PdPt3S4 (Fmmm); HSE06 hybrid DFT; computed E_g: 1.07 eV
LiCoF4 (P21/c), (010) surface, 4.8 Å film; DFT (PBE) (remark: not the ground state); computed E_g: 0.34 eV
BiSb3Se3Te3 (Cm), two-dimensional (2D) nanosheet, 1 layer; RPBE+D3; computed E_g: 0.72 eV
Ga4GeS8(110) slab (C2/m), 7.0 Å film; DFT (PBE) (remark: doubtful: the cells may differ in a second way, such as a distortion that only some of them made, so their differences needn't come from the stated change); computed E_g: 1.94 eV
Hf2CSi(100) slab (Imm2), 9.3 Å film; r2SCAN meta-GGA; computed E_g: 0.00 eV
zinc-blende cadmium(II) selenide (F-43m); r2SCAN meta-GGA; computed E_g: 1.02 eV [lab value: band gap = 1.7 eV (sphalerite, 300 K, direct)]
magnesium monoxide, thin film exposing the (001) face, about 10 Å thick, with Cu for the outermost Mg; HSE06 hybrid DFT; computed E_g: 0.00 eV
Bi2Se2Te, sheet; HSE06 hybrid DFT; computed E_g: 1.60 eV
SnSSe (Cm); HSE06@PBE; computed E_g: 1.43 eV [lab value: SnSSe (alloy, P-3m1): band gap = 1.59 eV (nanostructure, diffuse reflectance)]
Ti3CN2 (P-3m1); vdW-DF-cx; computed E_g: 0.00 eV
rhombohedral dibismuth triselenide (R-3m), two-dimensional (2D) nanosheet, 1 layer; HSE06@PBE; computed E_g: 1.43 eV [lab value: Bi2Se3 (tetradymite-type layered, R-3m): optical gap = 0.82 eV (few layers, film, 2 layers, optical absorption)]
vacancy-ordered double perovskite Cs2PtBr6 (Fm-3m), (110) surface, 7.5 Å film; HSE06@PBE; computed E_g: 2.73 eV [lab value: bulk Cs2PtBr6 (Fm-3m): optical gap = 1.88 eV (powder)]
gamma-titanium monoaluminide(101) slab (P4/mmm), 4.6 Å film; r2SCAN meta-GGA; computed E_g: 0.00 eV [lab value: bulk TiAl (phase not stated): band gap = 0 eV (metallic, no gap)]
AlInGa4N6 (Cm); DFT-LDA; computed E_g: 1.64 eV
ordered Hf0.5Ti0.5Si2(110) slab (F222), 8.5 Å film; PW91; computed E_g: 0.00 eV
GeSb2Te4 (R3m), sheet, 1 layer; HSE06 hybrid DFT; computed E_g: 0.60 eV